Simulation summary

[LDA] ordered BaGa0.5Al0.5 (R3m), +3% isotropic strain within the (0001) plane: volume = 39 Å³/atom
[r2SCAN+D3(BJ)+SOC] AgCNS (Pnnm): volume = 19 Å³/atom; vs lab value: volume = 20.16 Å³/atom (diffraction)
[MACE-MPA-0 (machine-learned potential)] YMnIr2Al (I-4m2) (remark: not the ground state): volume = 18 Å³/atom
[mBEEF] Ta2CAs (R3m): volume = 14 Å³/atom